monoclinic La8RuPd2 (C2/m)
functional: DFT-r2SCAN
net magnetization: 0.1 μ_B/atom

tetragonal Ba2CaZn (P4/mmm)
functional: DFT-r2SCAN
net magnetization: 0.0 μ_B/atom

rhombohedral Ba4PaIr3O12 (R-3m)
functional: DFT-r2SCAN
net magnetization: 0.0 μ_B/atom

FeRh2Ir (I-4m2)
functional: DFT-r2SCAN
net magnetization: 0.0 μ_B/atom

monoclinic Li4CrGeO6 (C2)
functional: r²SCAN+U
net magnetization: 0.2 μ_B/atom

triclinic Gd2Cu(SO4)2(TeO3)2 (P-1)
functional: r²SCAN+U
net magnetization: 0.7 μ_B/atom

monoclinic Rb3ThPu2S6 (C2/m)
functional: r²SCAN+rVV10
net magnetization: 0.9 μ_B/atom

orthorhombic LiBaGdS3 (Cmcm)
functional: DFT-r2SCAN
net magnetization: 0.0 μ_B/atom

orthorhombic Ti6CrCo5 (Cmmm)
functional: DFT-r2SCAN
net magnetization: 0.3 μ_B/atom

Rb3LiOsO4 (C2/c)
functional: DFT-r2SCAN
net magnetization: 0.0 μ_B/atom

trigonal KTlNiF6 (P-31c)
functional: r²SCAN+U
net magnetization: 0.2 μ_B/atom

triclinic C30H30CoF6N6O2 (P-1)
functional: r²SCAN+rVV10
net magnetization: 0.0 μ_B/atom

Ba2CuIrO6 (I4/m)
functional: DFT-r2SCAN
net magnetization: 0.0 μ_B/atom

YbBi2O4I (P4/mmm)
functional: DFT-r2SCAN
net magnetization: 0.0 μ_B/atom
expt.: saturation moment per atom = 0.225 μB (tetragonal P4/mmm, powder, in a saturating field, 0.4 K, isothermal magnetization up to 70 kOe)

tetragonal Rb4FeS4 (P4_2/nmc)
functional: r²SCAN+rVV10
net magnetization: 0.4 μ_B/atom

orthorhombic KPdZrF7 (Pnna)
functional: DFT-r2SCAN
net magnetization: 0.0 μ_B/atom